{"formula": "Al3In3P4As2", "sg": "No. 156", "xc": "r²SCAN", "formation energy per atom [eV per atom]": -0.51}
{"formula": "TiPtPd2", "sg": "No. 123", "xc": "DFT-LDA", "formation energy per atom [eV per atom]": -0.77}
{"formula": "TiCu2Al2", "sg": "No. 139", "xc": "r²SCAN", "formation energy per atom [eV per atom]": -0.19}
{"formula": "YCu4Al2", "sg": "No. 139", "xc": "PET-OMat-S (machine-learned potential)", "formation energy per atom [eV per atom]": -0.35}
{"formula": "In3GaNAs3", "sg": "No. 160", "xc": "HSE", "formation energy per atom [eV per atom]": 0.03}
{"formula": "Ba2SrP2O6", "sg": "No. 12", "xc": "GGA-PBEsol", "formation energy per atom [eV per atom]": -2.39}
{"formula": "AlInSSe2", "sg": "Cc", "xc": "r2SCAN+D3(BJ)", "formation energy per atom [eV per atom]": -0.90}
{"formula": "Cd2SSe", "sg": "No. 122", "xc": "GGA-PBEsol", "formation energy per atom [eV per atom]": -0.59}
{"formula": "Ag2B2SeS3", "sg": "No. 1", "xc": "GGA-PBEsol", "formation energy per atom [eV per atom]": -0.20}
{"formula": "Rb2MgZnSTe2", "sg": "No. 8", "xc": "r²SCAN", "formation energy per atom [eV per atom]": -1.17}
{"formula": "Ba8Zn3Cd", "sg": "No. 12", "xc": "PET-MAD-S 1.6 (machine-learned potential)", "formation energy per atom [eV per atom]": -0.17}
{"formula": "SrRhAs", "sg": "No. 194", "xc": "HSE", "formation energy per atom [eV per atom]": -0.92}
{"formula": "rhombohedral perovskite KNbO3", "xc": "GGA-PBEsol", "formation energy per atom [eV per atom]": -2.62, "expt.": "KNbO3 (orthorhombic perovskite, Amm2): formation enthalpy = -1336 kJ/mol (powder, 298 K, oxide melt solution calorimetry with thermochemical cycle)"}
{"formula": "HfTa3C2As2", "sg": "P3m1", "xc": "vdW-DF3-opt1", "remark": "doubtful: it includes the strain energy of another functional's geometry", "formation energy per atom [eV per atom]": -0.78}
{"formula": "Mg2Pt4Zn2B", "sg": "I4/mmm", "xc": "HSE", "remark": "doubtful: it includes the strain energy of another functional's geometry", "formation energy per atom [eV per atom]": -0.69}
{"formula": "Hf2GeSiO8", "sg": "No. 12", "xc": "SevenNet-0+D3(BJ) (machine-learned potential)", "formation energy per atom [eV per atom]": -2.84}
{"formula": "BaSr3ZnAu", "sg": "No. 25", "xc": "GGA-PBEsol", "formation energy per atom [eV per atom]": -0.21}
{"formula": "WAg", "sg": "P4/nmm", "xc": "HSE", "formation energy per atom [eV per atom]": 0.53}
{"formula": "Pt3Si", "sg": "I4/mcm", "xc": "DFT-LDA", "formation energy per atom [eV per atom]": -0.53, "expt.": "Pt3Si (phase not stated): formation enthalpy = -210.9 kJ/mol"}
{"formula": "Ta3Nb2W", "sg": "No. 65", "xc": "HSE", "formation energy per atom [eV per atom]": -0.03}
{"formula": "Y2Sc2AlN5", "sg": "No. 160", "xc": "PET-OMAD-S+D3(BJ) (machine-learned potential)", "formation energy per atom [eV per atom]": -1.88}
{"formula": "W2Mo3N5", "sg": "No. 187", "xc": "r²SCAN", "formation energy per atom [eV per atom]": -0.32}
{"formula": "CdI2-type SiS2", "sg": "No. 164", "xc": "r2SCAN+D4", "formation energy per atom [eV per atom]": -0.71, "expt.": "SiS2 (Ibam): formation enthalpy = -250.6 kJ/mol (298 K)"}
{"formula": "LiPbAs", "sg": "No. 129", "xc": "r²SCAN", "formation energy per atom [eV per atom]": -0.44}